Computed values

osmium sesquisilicide [Pbcn] by HSE => theoretical minimum direct band gap 1.43 eV, theoretical band gap in the presence of spin-orbit coupling 1.34 eV, theoretical lowest direct bandgap including spin-orbit interaction 1.34 eV; vs experiment: band gap 2.3 eV (Ru2Si3 type, orthorhombic, 300 K, direct)
Na<sub>2</sub>(H<sub>2</sub>SeO<sub>3</sub>)(SeO<sub>4</sub>)·H<sub>2</sub>O [Cmc2<sub>1</sub>] by HSE => theoretical minimum direct band gap 6.36 eV, theoretical band gap in the presence of spin-orbit coupling 6.31 eV
M-type hexaferrite BaFe<sub>12</sub>O<sub>19</sub> by HSE => theoretical minimum direct band gap 3.10 eV
C<sub>14</sub>H<sub>11</sub>CrNO<sub>2</sub> [P-1] by HSE => theoretical minimum direct band gap 2.80 eV, theoretical band gap in the presence of spin-orbit coupling 2.77 eV
Cr<sub>3</sub>Na<sub>3</sub>Se<sub>8</sub>Ti [R-3m] by HSE => theoretical minimum direct band gap 1.20 eV
Bi3TeCl7 [P3m1] by HSE => theoretical minimum direct band gap 3.44 eV, theoretical band gap in the presence of spin-orbit coupling 2.08 eV, theoretical lowest direct bandgap including spin-orbit interaction 2.50 eV
sulvanite-type copper niobium selenide by HSE => theoretical minimum direct band gap 2.74 eV, theoretical band gap in the presence of spin-orbit coupling 2.18 eV; vs experiment: smallest direct gap 2.45 eV (powder, optical absorption), band gap 2.14 eV (powder, optical absorption)
CeK<sub>2</sub>Li<sub>2</sub>S<sub>4</sub> [C2/m] by HSE => theoretical minimum direct band gap 2.46 eV, theoretical band gap in the presence of spin-orbit coupling 2.11 eV
Ca<sub>3</sub>I<sub>8</sub>Mn [R-3m] by HSE => theoretical minimum direct band gap 3.91 eV, theoretical band gap in the presence of spin-orbit coupling 3.75 eV
GeO<sub>8</sub>Sn<sub>3</sub> [Immm] by GW (G0W0@r2SCAN) => theoretical minimum direct band gap 3.37 eV, QP renormalization factor Z<sub>VBM</sub> 0.77, quasiparticle weight at the conduction band minimum 0.84, theoretical band gap in the presence of spin-orbit coupling 3.37 eV, theoretical lowest direct bandgap including spin-orbit interaction 3.37 eV
NaLiTe [Pnma] by HSE => theoretical minimum direct band gap 3.23 eV, theoretical band gap in the presence of spin-orbit coupling 2.98 eV, theoretical lowest direct bandgap including spin-orbit interaction 2.98 eV
Ca(OH)I·4H<sub>2</sub>O [P-1] by HSE => theoretical minimum direct band gap 4.43 eV, theoretical band gap in the presence of spin-orbit coupling 4.29 eV, theoretical lowest direct bandgap including spin-orbit interaction 4.29 eV